Computed values

Within DFT-r2SCAN, Sn2GeSiO8 (P2) (remark: doubtful) is found to have a harmonic mean of the directional hole effective masses of 2.185 m₀.

A free-standing 2D crystal of ordered Zr0.5Ti0.5Se2 was studied in GFN1-xTB (tight binding), where its electronic density of states near the Fermi level (within about 0.2 eV) equals 0.581 states/eV per atom.

Within DFT-PBEsol, Pd5Ca (P6/mmm) is found to have a cell volume per atom of 17.5 A^3/atom. When it is measured, the volume is 16.15 Å³/atom (diffraction).

A sheet of ZrSnS4 (on the lattice of ZrSnSe4) was studied in DFT (LDA), where its electron affinity (EA) equals 6.54 eV.

Within DFT-PBEsol, CaLa2CrO6 (R-3) is found to have a ΔE_f of -2.94 eV/atom.

BaPbZr2O6 (Fm-3m) was studied in DFT-r2SCAN, where its electron band mass equals 0.39 m₀.

PtRuBe2 (P4/mmm) (at 6 GPa) was studied in CHGNet 0.3.0 (machine-learned potential), where its cell volume per atom equals 10.9 A^3/atom.

A sheet of AsI3 was studied in PET-MAD-S 1.6 (machine-learned potential), where its lowest optical-branch frequency at the BZ center (negative for an imaginary mode) equals -26.99 1/cm.

Within revPBE, Ti4MoZr3Si8 (Pmm2) is found to have a cell volume per atom of 16.4 A^3/atom.

Within PBE+D3(BJ), Sn2S3Se (Cm) (Cm order with 33% unlike pairs) is found to have a ΔE_f of -0.50 eV/atom.

Within DFT-PBEsol, Ge5Si9 (Imm2) (+3.38% shear strain between [100] and [001]) is found to have a ΔE vs. the undeformed cell of 5.195 meV atom⁻¹ and a shearing stress (τ) of 2.351 GPa.

Within DFT-HSE06, TiZrBa2O6 (P4/mmm) is found to have a calculated energy gap of 3.72 eV. In experiments on TiZrBa2O6 (alloy, Pm-3m), the band gap is 3.3 eV (diffuse reflectance).

Within DFT-PBEsol, CoRuMoNb (Pmmm) (+2.4% biaxial strain in the (001) plane) (remark: doubtful) is found to have a ΔE vs. the undeformed cell of 10.48 meV atom⁻¹.

GaSe (gallium monoselenide) (I4/mcm) was studied in DFT-PBEsol, where its lowest optical-branch frequency at the BZ center (negative for an imaginary mode) equals -56.00 1/cm.

HgCsCl3 (Pm-3m) (on the lattice of CsPbCl3) was studied in DFT (LDA) (remark: doubtful), where its electronic density of states near the Fermi level (within about 0.2 eV) equals 0.090 states/eV per atom.

Within MACE-MPA-0 (machine-learned potential), WC-type tantalum(IV) carbide (P-6m2) is found to have a lowest optical-branch frequency at the BZ center (negative for an imaginary mode) of 354.1 1/cm.